* wurtzite CdS (space group P63mc): HSE06 calculated E_gap 2.30 eV [experimental value: band gap = 2.5 eV]
* simple cubic Sb, 6 GPa: r²SCAN calculated E_gap 0.00 eV [experimental value: Sb (amorphous) at ambient pressure: band gap = 0.1 eV]
* AlBP2 (space group P-3m1), 4 GPa: PBE calculated E_gap 0.00 eV
* ordered K1.5Li0.5O (space group Pn-3m), 12 GPa: HSE06 calculated E_gap 3.63 eV
* BN, two-dimensional structure, uniaxial strain ε_xx = -2.4%, x ∥ shortest lattice vector: non-SCC DFTB+LJ (tight binding) calculated E_gap 3.95 eV
* Sr2InTaO6 (space group P4/mmm): AM05 calculated E_gap 0.83 eV [experimental value: Sr2InTaO6 (P21/c): band gap = 3.84 eV (powder, diffuse reflectance)]
* CrO (space group P42/mmc), +1.6% biaxial strain in the (001) plane, other dimensions held: r²SCAN calculated E_gap 1.59 eV
* Na (space group Im-3m): PBEsol+D3(BJ) calculated E_gap 0.00 eV [experimental value: band gap = 0 eV (bcc, a metal, no gap)]
* beta-GaS (space group P63/mmc): HSE06 calculated E_gap 2.28 eV [experimental value: band gap = 2.5 eV]
* TiNiSi4 (space group F222): PW91 calculated E_gap 0.00 eV
* RbPb2I5 (space group I4/mcm), at 2 GPa: PBE+D3(BJ) calculated E_gap 1.87 eV
* HgSnSe2 (space group R-3m): HSE06 calculated E_gap 0.00 eV